When TlIO₃ [R3m] is calculated with r²SCAN, the average volume per atom is 18.6 A^3/atom.
When PdCu₄Bi [F4̄3m] is calculated with r²SCAN, the enthalpy of formation is 0.05 eV per atom.
We ran GGA-PBEsol on Cu₆MgAl [Fm3̄m] (in the unit cell of Pt₆MgAl) and found that its min. optical phonon freq. at Γ (imag. as negative) is 59.41 cm^-1.
We ran GGA-PBEsol on CaCu₂Se₂ [P3̄m1] and found that its average volume per atom is 18.9 A^3/atom.
When NiRh₄Al₅ [P4/m] is calculated with mBEEF (remark: doubtful: it includes the strain energy of another functional's geometry), the enthalpy of formation is -1.17 eV per atom.
When InSbS₃ [C2/m] (+1% equibiaxial strain in (100)) is calculated with r2SCAN+D3(BJ), the maximum first-shell In–neighbour separation r_max is 2.622 angstrom and the out-of-plane strain normal to (100) is -0.787 %.
When RuO₂ [P4₂/mnm] is calculated with r2SCAN+D3(BJ)-ATM, the ρ0 × λ (∥ c) is 14.99 10⁻¹⁶ Ω m².
We ran HSE06 on ordered Mg₀.₅Cd₀.₅S [R3m] (at 6 GPa) and found that its computed E_gap is 3.22 eV.
When Ba₂In₂O₅ [P2₁/c] is calculated with HSE06, the average volume per atom is 22.9 A^3/atom. In the lab, Ba2In2O5 (Ima2) shows a volume of 16.97 Å³/atom (diffraction).
We ran HSE06 on Zn₃Ag₃Al₂ [P6̄2m] and found that its near-Fermi-level density of states (DOS, window half-width ≈ 0.2 eV) is 0.244 states/eV per atom.
When HfGeO₄ [I4₁/amd] is calculated with WC (remark: doubtful: it includes the strain energy of another functional's geometry), the enthalpy of formation is -2.61 eV per atom.
When V₆CuPd [Pm3̄] is calculated with BEEF-vdW, the enthalpy of formation is -0.01 eV per atom.
When Li3Al [Fm-3m] is calculated with MVS, the near-Fermi-level density of states (DOS, window half-width ≈ 0.2 eV) is 0.373 states/eV per atom and the mean Fermi velocity ⟨vF⟩ is 8.922 10⁵ m/s.
We ran GLLB-SC on wurtzite CdSe (-1% equibiaxial strain in (101̄0)) and found that its computed E_gap is 1.45 eV. Measurements on unstrained CdSe (hexagonal, P63mc) find a band gap of 1.75 eV (293 K).
When Cs₂BaMnBr₆ [P3̄m1] is calculated with LDA (remark: doubtful: it includes the strain energy of another functional's geometry), the enthalpy of formation is -1.75 eV per atom.
When YHfAs [P4/nmm] is calculated with optB88-vdW, the near-Fermi-level density of states (DOS, window half-width ≈ 0.2 eV) is 0.782 states/eV per atom.
We ran HSE06 on Ba₂CN₂BrCl [Cm] and found that its enthalpy of formation is -1.64 eV per atom.
We ran r²SCAN on Cs₂SrF₄ [I4/mmm] (-1% equibiaxial strain in (001)) (remark: without LO-TO splitting) and found that its top zone-centre optical mode is 396 cm^-1.
We ran HSE06 on W₂IrRh [P4/mmm] and found that its average volume per atom is 14.6 A^3/atom.
We ran mBEEF on Ba₃GeO₅ [P4̄3m] and found that its computed E_gap is 3.26 eV.
When TiCrN₂ [P4/mmm] is calculated with LDA, the near-Fermi-level density of states (DOS, window half-width ≈ 0.4 eV) is 0.629 states/eV per atom, the DOS spin polarization near EF is 32.52 %, the maximum phonon frequency at Γ (simulation cell) is 587.4 cm^-1 and the largest atomic spin magnetic moment is 2.040 Bohr magnetons.
When ordered Ga₀.₆Al₀.₄P₀.₆Sb₀.₄ [Imm2] (-1% equibiaxial strain in (001)) is calculated with r²SCAN, the a is 4.014 angstrom, the unit-cell parameter b is 20.14 angstrom, the length of lattice vector c is 5.747 angstrom, the D_calc is 4.286 g/cm^3, the mean distance to the closest neighbouring atom is 2.410 angstrom and the distance from antimony to the closest atom in its first coordination shell is 2.578 angstrom.
We ran HSE06 on TaMo₂N [C2/m] and found that its near-Fermi-level density of states (DOS, window half-width ≈ 0.2 eV) is 0.384 states/eV per atom, its mean Fermi velocity ⟨vF⟩ is 6.392 10⁵ m/s, its arithmetic mean of the Voigt and Reuss shear moduli is 135.9 GPa, its polycrystalline Young's modulus (Hill) is 355.3 GPa, its Poisson's ratio from the Hill-averaged bulk and shear moduli is 0.307 and its isotropic aggregate VP is 6.364 km s⁻¹.
When K₂NaNbO₄ [I4̄] is calculated with GGA-PBEsol, the min. optical phonon freq. at Γ (imag. as negative) is 84.73 cm^-1, the direction-averaged optical dielectric constant is 2.652, the n∞ (orientational average) is 1.629 and the birefringence Δn (ne − no) is -0.017.
We ran r²SCAN on ordered Sr₀.₅Ca₀.₅Cd [Fm3̄m] (in the unit cell of SrCaAg₂) and found that its mean distance to the closest neighbouring atom is 3.292 angstrom and its average of the 8 shortest interatomic distances from the Cd site is 3.292 angstrom.
We ran PET-OMat-S (machine-learned potential) on Cd₃Se₂Te [Pmm2] and found that its enthalpy of formation is -0.56 eV per atom.
We ran evGW0@r2SCAN on scheelite-type ScVO₄ (+0.75% equibiaxial strain in (001)) and found that its computed min. direct gap is 4.549 eV. Experiment gives unstrained ScVO4 (I41/amd) an optical gap of 3.49 eV (77 K, lowest band of the luminescence excitation spectrum).
When SrPtP₂ [P2/m] is calculated with optB88-vdW, the near-Fermi-level density of states (DOS, window half-width ≈ 0.2 eV) is 0.097 states/eV per atom.
We ran PET-OMAD-S (machine-learned potential) on Ti2RuRh [Fm-3m] and found that its arithmetic mean of the Voigt and Reuss shear moduli is 55.78 GPa, its polycrystalline Young's modulus (Hill) is 153.1 GPa, its second-order elastic constant C11 is 246.3 GPa, its second-order elastic constant C12 is 175.6 GPa, its second-order elastic constant C44 is 75.74 GPa and its Poisson's ratio from the Hill-averaged bulk and shear moduli is 0.372.
We ran r²SCAN on TaNb₃AsN₃ [Pmm2] and found that its average volume per atom is 12.5 A^3/atom.
When PbCdSSe [P63mc] is calculated with GGA-PBEsol, the computed min. direct gap is 1.302 eV.
We ran r2SCAN+SOC on Sc4InAl [P-6m2] (+4.5% shear strain between [0001] and [1-100]) and found that its near-Fermi-level density of states (DOS, window half-width ≈ 0.2 eV) is 1.258 states/eV per atom, its strain energy is 6.963 meV per atom and its τ is 2.243 GPa.